Compound  Symmetry  Theory  High-frequency dielectric constant ε∞  Lowest zone-centre optical mode frequency [cm-1]  Highest zone-centre phonon wavenumber with the longitudinal-optical (LO) correction [cm-1]  lab value
BaTa2O6  Pmma, no. 51  r²SCAN  4.63  -45  922  -
β-HfB2O5  -  r²SCAN  3.78  114  1314  -
ScAlO3  R3c, no. 161  r²SCAN  3.91  242  802  -
Al2HfO5  Cmcm  r²SCAN  3.34  52  932  -
Ho2MgGeO6  P2_1/c, no. 14  HSE  3.75  89  705  -
hexagonal YInO3  P6_3cm, no. 185  r²SCAN  4.05  76  650  -
Ca3MoO6  R3, no. 146  r²SCAN  4.17  164  779  -
Sr2ZrSnSi2O10  Pna2_1, no. 33  HSE  2.90  39  1085  -
SrTa2O6  Aea2, no. 41  HSE  3.73  83  922  -
HfTi2O6  Pnma, no. 62  HSE  5.32  81  878  -
Hf2GeSiO8  I-4, no. 82  r²SCAN  4.17  145  955  -
Pb2ZnSi2O7  P4_2/mnm, no. 136  r²SCAN  3.78  23  1058  -
Y3Ta7O22  P321, no. 150  HSE  4.20  40  926  -
Pb2BeSi2O7  P-42_1m, no. 113  r²SCAN  3.83  39  1055  -
Pb2ZrTiO6  P4mm  HSE  5.32  46  847  PbZr0.5Ti0.5O3 (perovskite, P4mm): electronic permittivity 5.64 (film, spectroscopic ellipsometry)
BaNb2O6  Pbam, no. 55  r2SCANh  4.60  39  862  -
Pb3TiO5  Pmc21  r²SCAN  5.79  29  799  -
Tb2GaAlO6  P2_1/c, no. 14  HSE  3.89  96  718  -
Ba2GaTaO6  Fm-3m  r²SCAN  4.49  132  789  -
CeTh7O16  Fm-3m  r²SCAN  4.83  93  596  -
Sr23HgZr4O32  Amm2  PBE0  3.27  41  628  -
Ra3Mo2O9  Cm, no. 8  r2SCAN+U  4.31  4  868  -
monoclinic Y2O3  -  r²SCAN  4.03  92  644  Y2O3 (Ia-3): electronic permittivity 3.7 (from n squared)
BaCaH4  P4/nmm, no. 129  r²SCAN  3.87  53  1097  -
pyrochlore Y2Hf2O7  -  r²SCAN  4.20  47  811  -
YHfTaO6  P2_12_12_1, no. 19  HSE  4.19  57  866  -
SnWO4  C2/c, no. 15  r²SCAN  4.97  -66  949  -
LaBO3  Pnma, no. 62  HSE  3.40  99  1419  -
Ga2Th2O7  Fd-3m  r²SCAN  4.48  22  604  -
Mg6CoO7  R-3, no. 148  HSE  3.19  224  703  -
YPaO4  I4_1/amd, no. 141  r²SCAN  5.01  137  664  -
Zr(TeO3)2  P21/c  r²SCAN  4.38  64  863  -